{"compound": "PbMg2Se3", "space_group": "P-3m1", "method": "PBEsol", "calculated lowest direct band-gap energy E_dir [eV]": 1.177}
{"compound": "Pd3IrPt2Ge3", "space_group": "Pm", "system": "+3% biaxial strain in the (010) plane", "method": "PBE", "near-Fermi-level density of states (DOS, window half-width ≈ 0.2 eV) [states/eV per atom]": 0.377}
{"compound": "Ga2PI", "space_group": "P3m1", "method": "rVV10", "a [Å]": 3.967, "cell parameter along the c axis [Å]": 36.13, "theoretical density [g/cm3]": 4.010, "mean nearest-neighbor separation [Å]": 2.633}
{"compound": "NaAsS2", "space_group": "R-3m", "system": "at 4.5 GPa", "method": "PBE+D3", "elastic modulus C33 [GPa]": 103.5, "elastic modulus C44 [GPa]": 47.92}
{"compound": "C54 TiSi2", "space_group": "Fddd", "system": "+2% uniaxial strain along [010]", "method": "PET-OMat-S (machine-learned potential)", "cell volume per atom [Å³ per atom]": 14.4, "expt.": "unstrained TiSi2 (Fddd): volume 14.14 Å³/atom (diffraction)"}
{"compound": "Ba2TiSnO6", "space_group": "P4mm", "system": "+1% biaxial strain in the (001) plane", "method": "HSEsol", "calculated lowest direct band-gap energy E_dir [eV]": 4.111}
{"compound": "PbRuO3", "space_group": "Pm-3m", "system": "at 2.5 GPa", "method": "r2SCAN", "DOS at E_F [states/eV per atom]": 0.257, "electron spin polarization in an energy window around E_F [%]": -56.77, "largest local magnetic moment (spin contribution) [μ_B]": 1.192}
{"compound": "ordered Sn0.2Si0.8C", "space_group": "R3m", "method": "PBE", "calculated VBM–CBM gap [eV]": 0.44}
{"compound": "Pt2CdZn", "space_group": "P4/mmm", "method": "LDA", "near-Fermi-level density of states (DOS, window half-width ≈ 0.2 eV) [states/eV per atom]": 0.219, "mean Fermi speed [10⁵ m/s]": 10.84}
{"compound": "ordered CdS0.5Se0.5", "system": "isolated sheet", "method": "HSE06", "remark": "doubtful", "ionization potential [eV]": 5.19}
{"compound": "silicon diselenide", "space_group": "P3121", "system": "+1% biaxial strain in the (0001) plane, other dimensions held", "method": "PBE0", "calculated lowest direct band-gap energy E_dir [eV]": 3.301}
{"compound": "aluminum arsenate", "space_group": "P3221", "system": "on the lattice of AlPO4", "method": "PBE", "electron band mass [mₑ]": 0.50}